Simulation summary

Compound; Symmetry; Case; observed; Functional; Remark; net magnetization [μ_B/atom]
rhombohedral FeTiO3; R3c; -1% biaxial strain in the (0001) plane; -; PBE; -; 0.00
rhombohedral FeBiSc2O6; R3; -; -; PBE; -; 0.50
Mn3Ga; Fm-3m; on the lattice of Mn3Si; unstrained Mn3Ga (D022, I4/mmm): saturation moment per atom = 0.26 μB; r2SCAN; -; 1.50
monoclinic Mn3RuN; C2; -; -; PBEsol; "not the ground state; doubtful"; 0.70
orthorhombic Fe2Mn; Cmme; +2.4% biaxial strain in the (100) plane, other dimensions held; -; PBEsol; -; 1.77
KTl2NiF6; C2/m; -; -; r2SCAN; -; 0.10
orthorhombic CrCl2; Pnn2; -1.6% biaxial strain in the (001) plane; -; PBEsol; -; 0.00
monoclinic In4AuCo7; P2/m; -; -; PBEsol; -; 0.61
L12 FeNi3; Pm-3m; -; saturation moment per atom = 1.22 μB (single crystal, 300 K, atomically ordered, volume magnetization); r2SCAN; -; 1.31
V7Ir3Pt18; P-3m1; -; -; PBE; -; 0.24
orthorhombic Ag8Eu3B6; Fmmm; -; -; PBE+U; -; 1.27
tetragonal Tl2V3Sc3C2; P-4m2; -; -; LDA; -; 0.28
cubic BiFeSr2O6; Fm-3m; -; -; LDA; not the ground state; 0.29
Mn2CoPd; P4/mmm; -2% uniaxial strain along [001]; -; LDA; -; 2.22
orthorhombic CuMnP; Pnma; -; -; PBEsol; -; 0.38
LaMnO3; R-3c; -; -; PBE; -; 0.80
rhombohedral GaInNi4Mn2; R-3m; -1.2% uniaxial strain along [1-100]; unstrained GaInNi4Mn2 (alloy, Fm-3m): saturation moment per atom = 1.034 μB (6 K, SQUID magnetometry); PBEsol; -; 1.01
orthorhombic VHfO4; Cmmm; +2.25% uniaxial strain along [001], other dimensions held; -; PBE; -; 0.17
orthorhombic CoCaSiO4; Pnma; -; -; r2SCAN; -; 0.43
monoclinic CrFeAsO5; C2/c; -; -; r2SCAN; -; 0.00
orthorhombic Ni3Pt3Pd2; Pmmm; on the lattice of Fe2Pt3Ni3; -; PBEsol; -; 0.38
rhombohedral SnPbFe3; R-3m; +5.4% shear strain between [0001] and [1-100]; -; PBE; -; 1.28
FeMnPdNi; Pmmm; -; -; PBE; -; 1.86
NiBrI; -; 2D slab, on the lattice of NiClI; -; HSE06; -; 0.66
B2 CoFe; Pm-3m; -; saturation moment per atom = 2.35 μB (CsCl type (B2), atomically ordered); PBEsol; -; 2.25
tetragonal MnCaF4; I4/mcm; -2.4% biaxial strain in the (001) plane; -; PBEsol+U; -; 0.83
rhombohedral NiPd; R-3m; started as R-3m; -; r2SCAN; -; 0.57
monoclinic CrF2; P21/c; -1.2% biaxial strain in the (100) plane; -; r²SCAN0; -; 1.33
tetragonal NiMnNa2O4; I-4m2; -0.8% biaxial strain in the (100) plane; -; PBEsol; -; 0.41
orthorhombic Cr3ZnNiO8; Cmc21; -; -; PBE+U; -; 0.31
Bh PtCo; -; -; PtCo (tetragonal, P4/mmm): saturation moment per atom = 1.18 μB (low temperature); PBEsol; -; 1.10
tetragonal VCaSrO4; I4mm; -; -; PBE; -; 0.12